- NiO in P4₂/mmc, tetragonal: rigid-ion Morse (force field) cell volume per atom 11.8 Å^3/atom [experiment: NiO (Fm-3m): volume = 9.11 Å³/atom (diffraction)]
- TaPbS₂ in P6₃/mmc, hexagonal: PET-OMAD-S (machine-learned potential) cell volume per atom 21.3 Å^3/atom
- ZnCr₂O₄ in I4₁/amd, tetragonal, (001) biaxial strain, ε = +0.75%: PET-OMat-S (machine-learned potential) cell volume per atom 11.0 Å^3/atom [experiment: unstrained ZnCr2O4 (Fd-3m): volume = 10.32 Å³/atom (298 K, diffraction)]
- ordered In₀.₅Ga₀.₅Te in P3m1, trigonal: r²SCAN+D3(BJ) cell volume per atom 33.0 Å^3/atom
- In2Mn2N3Cl3 in P-6m2: PET-OMat-S (machine-learned potential) cell volume per atom 16.8 Å^3/atom
- Cu2ZnSnS4 in I-4: PET-MAD-S 1.6+D3(BJ) (machine-learned potential) cell volume per atom 19.5 Å^3/atom [experiment: volume = 20.02 Å³/atom (293 K, diffraction)]
- PdHgPb4 in I422: AM05 cell volume per atom 25.6 Å^3/atom
- SiCO₄ in P2, monoclinic: SevenNet-0 (machine-learned potential) cell volume per atom 9.9 Å^3/atom
- MgCu4O5 in I-4: MACE-MPA-0 (machine-learned potential) cell volume per atom 11.8 Å^3/atom
- Ti₄NbN₅ in I4/m, tetragonal, (001) biaxial strain, ε = -3%: r2SCAN cell volume per atom 9.3 Å^3/atom
- CoAg₃ in Pmm2, orthorhombic, -1.5% uniaxial deformation along [100]: PBEsol cell volume per atom 15.1 Å^3/atom
- B₂NAs in P3m1, trigonal: r2SCAN cell volume per atom 9.8 Å^3/atom
- Ba₂ZrNbO₆ in P4/mmm, tetragonal, -2% uniaxial deformation along [100]: MACE-MPA-0 (machine-learned potential) cell volume per atom 14.7 Å^3/atom
- TiO2-II in Pbcn: PBEsol cell volume per atom 10.2 Å^3/atom [experiment: TiO2 (P42/mnm): volume = 10.41 Å³/atom (diffraction)]
- HfZrO4 in P-4m2: PBE+U cell volume per atom 11.4 Å^3/atom
- Cs2CuAsBr6 in P4/mmm: PBEsol cell volume per atom 29.5 Å^3/atom
- hcp Zn in P63/mmc: r2SCAN cell volume per atom 14.2 Å^3/atom [experiment: volume = 15.21 Å³/atom (diffraction)]
- ordered Ga₁.₅Al₀.₅NAs in Cmm2, orthorhombic: PBE+D3 cell volume per atom 16.6 Å^3/atom
- FePt3 in P4/mmm: SevenNet-0 (machine-learned potential) cell volume per atom 14.6 Å^3/atom [experiment: FePt3 (Pm-3m): volume = 14.42 Å³/atom (diffraction)]
- Cr₆AuGe₄ in R3̄m, rhombohedral: PBE cell volume per atom 13.9 Å^3/atom
- ZrO₂ in P4₂/nmc, tetragonal, (001) biaxial strain, ε = +1.5%: rigid-ion Morse (force field) (remark: doubtful) cell volume per atom 11.3 Å^3/atom [experiment: unstrained ZrO2 (P42/nmc): volume = 11.13 Å³/atom (diffraction)]
- CdI2-type MgI2 in P-3m1: LDA cell volume per atom 31.5 Å^3/atom [experiment: volume = 34.18 Å³/atom (150 K, diffraction)]
- Co in Fm3̄m, cubic: PBEsol cell volume per atom 10.3 Å^3/atom [experiment: volume = 11.13 Å³/atom (diffraction)]
- La₃Al in Pm3̄m, cubic: PBE cell volume per atom 31.0 Å^3/atom
- ordered Ge₀.₇₅Sn₀.₂₅ in Fm3̄m, cubic: PBEsol cell volume per atom 20.3 Å^3/atom
- ordered AlP₀.₂₅Sb₀.₂₅As₀.₅ in I4̄, tetragonal, (110) biaxial strain, ε = +0.8%: MACE-MPA-0 (machine-learned potential) cell volume per atom 24.2 Å^3/atom
- In₂Ga₂N₃As in Pmm2, orthorhombic: LDA cell volume per atom 15.6 Å^3/atom
- Ir₂Al₉ in P2₁/c, monoclinic, -1.2% uniaxial deformation along [001]: PBE cell volume per atom 16.3 Å^3/atom [experiment: unstrained Ir2Al9 (P21/c): volume = 16.23 Å³/atom (diffraction)]
- CrNb₃S₆ in P6₃22, hexagonal, FM: PBEsol cell volume per atom 16.8 Å^3/atom
- ordered VSe₀.₅S₀.₅ in Imm2, orthorhombic: PBEsol cell volume per atom 13.9 Å^3/atom
- Li₃SbS₄ in I4̄3m, cubic: r2SCAN cell volume per atom 20.0 Å^3/atom
- CsOs₂O₆ in Fd3̄m, cubic, (001) biaxial strain, ε = -3%: PBEsol cell volume per atom 13.8 Å^3/atom